- rock-salt CsH (Fm-3m): DFT (PBEsol) atomic volume 31 Å^3/atom [experiment: volume 32.40 Å³/atom (diffraction)]
- Cu4SnN4 (P-43m): rSCAN density of states N(E) averaged over approximately E<sub>F</sub> ± 0.4 eV 0.713 states/eV per atom
- FeLiP (P4/nmm), Mo replacing Fe (Mo<sub>Fe</sub>), 1 in 8: DFT (PBEsol) lattice parameter along the a axis 3.671 Å, unit-cell parameter c 5.981 Å, average bond length at the dopant site (4 nearest neighbors) 2.357 Å, relative change in volume per atom 2.567 %
- B2 RuTi(110), 10.8 Å film: DFT (PBEsol) workfunction 4.6 eV
- W<sub>2</sub>Ta<sub>2</sub>CN<sub>3</sub> (Fmm2): WC density of states N(E) averaged over approximately E<sub>F</sub> ± 0.4 eV 0.230 states/eV per atom, enthalpy of mixing ΔH<sub>mix</sub> from the Pmm2 end members TaWN<sub>2</sub> and TaWC<sub>2</sub> -148.5 meV/atom
- WGeSi, (001) film, about 12 Å thick ({101} on the underlying tetragonal axes), with Ti for the outermost Ge: DFT (PBE) workfunction 3.0 eV
- shandite-type Tl<sub>2</sub>Ni<sub>3</sub>S<sub>2</sub>, Cl replacing S (Cl<sub>S</sub>), 25% Cl: DFT (PBEsol) lattice parameter along the a axis 5.451 Å, average bond length at the dopant site (3 nearest neighbors) 2.230 Å, relative change in volume per atom 1.806 %
- Mo<sub>3</sub>WZrHf (R3m), neutral antisite Mo on the Hf sublattice (Mo<sub>Hf</sub>), 24-atom cell, from the pure elements: PET-OMAD-S (machine-learned potential) ΔE<sub>f</sub> 1.6 eV
- InScN<sub>2</sub>(11-20) (R-3m), 6.5 Å film: DFT (PBE) VBM depth below vacuum 4.0 eV
- WMoTe4 (P21/m): PBE+D3(BJ) lattice parameter along the a axis 6.300 Å, lattice constant b 3.482 Å, unit-cell parameter c 13.42 Å
- MgHgSeTe (R3m), I substituting for Te (next to 3 Hg and 1 Mg), 1 in 8: PET-OMat-S (machine-learned potential) substitution energy E<sub>sub</sub> -0.3 eV
- TiMg<sub>2</sub>GeO<sub>6</sub> (R3), Li replacing Mg (Li<sub>Mg</sub>) (site 1 of 2), 1 in 8: PET-OMat-S (machine-learned potential) substitution energy E<sub>sub</sub> 2.7 eV
- PbSnBr6 (R3), sheet, 1 layer: PBE+D3(BJ) energy of cleavage 0.2 J/m2
- Ge<sub>2</sub>N<sub>2</sub>O (Cmc2<sub>1</sub>), neutral O vacancy (V<sub>O</sub>), 30-atom cell, from the pure elements: DFT (PBE) ΔE<sub>f</sub> 3.0 eV
- Sn<sub>3</sub>Ag<sub>12</sub>Sb (Pmm2), neutral Ag vacancy (V<sub>Ag</sub>) (site 5 of 8), 32-atom cell, from the pure elements: SevenNet-0 (machine-learned potential) ΔE<sub>f</sub> 0.1 eV
- BaCa2As2 (Cmc21): RPBE CBM effective mass 0.36 mₑ
- lutetium niobium sulfide LuNbS₆ (Pm): vdW-DF-cx calculated energy band gap 0.0 eV
- spinel In<sub>2</sub>MnO<sub>4</sub>: DFT (PBE) (remark: not the ground state; doubtful: it includes the strain energy of another functional's geometry) formation energy -1.6 eV atom⁻¹
- CdPSe3 (R-3), sheet, 1 layer: rev-vdW-DF2 VBM depth below vacuum 5.8 eV
- AuScSSe (P3m1), sheet, 2 layers: HSE06 hybrid DFT (remark: doubtful) conduction band minimum below the vacuum level 5.1 eV
- K3AuGe4 (Pmmn): r2SCAN meta-GGA calculated width of the largest electronic gap close to E<sub>F</sub> 0.972 eV, calculated energy gap between occupied and unoccupied states 0.972 eV
- WMo3 (Cmme), (110) surface, 3.9 Å film: DFT (PBE) workfunction 4.1 eV
- Al<sub>2</sub>Ga<sub>3</sub>In<sub>3</sub>N<sub>8</sub> (Cm), neutral Ga vacancy (V<sub>Ga</sub>) (site 2 of 3), 32-atom cell: DFT (PBE) (remark: doubtful: the moment doesn't fit the electron count, so bands are partly filled on this k-mesh) net spin magnetization integrated over the cell 2.856 μ_B, maximum atom-resolved spin moment 0.504 μ_B
- Ti2Nb2CN3 (I4/mmm): PET-OMat-S (machine-learned potential) bulk modulus B 276 GPa
- CuNaAs (P6<sub>3</sub>/mmc): r2SCAN meta-GGA density of states N(E) averaged over approximately E<sub>F</sub> ± 0.2 eV 0.634 states/eV per atom
- GaSb(110), 6.4 Å film: SevenNet-0+D3(BJ) (machine-learned potential) E<sub>surf</sub> 0.6 J/m2
- ZnCdMg<sub>4</sub>O<sub>6</sub> (P-3m1), neutral antisite Cd on the Mg sublattice (Cd<sub>Mg</sub>) (site 2 of 2), 48-atom cell: DFT (PBEsol) average displacement of first-nearest-neighbor atoms away from the defect site 0.122 Å, maximum change in position of a host atom 0.131 Å
- PbGeCSi (P3m1): optB88-vdW (remark: doubtful: it includes the strain energy of another functional's geometry) formation energy 0.6 eV atom⁻¹
- hexagonal LiI(10-10), 15.8 Å film: PBE+D2 conduction band minimum below the vacuum level 2.2 eV [experiment: LiI (Fm-3m): electron affinity 1.4 eV]
- Si<sub>4</sub>Ge<sub>3</sub>Sn (P3m1): DFT (PBEsol) density of states N(E) averaged over approximately E<sub>F</sub> ± 0.4 eV 0.109 states/eV per atom
- SnSi<sub>4</sub>Ge<sub>5</sub> (Cm), neutral Ge vacancy (V<sub>Ge</sub>) (next to 4 Si), 30-atom cell, from the pure elements: DFT (PBE) (remark: doubtful: it includes the strain energy of another functional's geometry) ΔE<sub>f</sub> 1.4 eV
- Ag2GeS3 (Cmc21), (100) surface, 11.7 Å film: r2SCAN meta-GGA VBM depth below vacuum 5.8 eV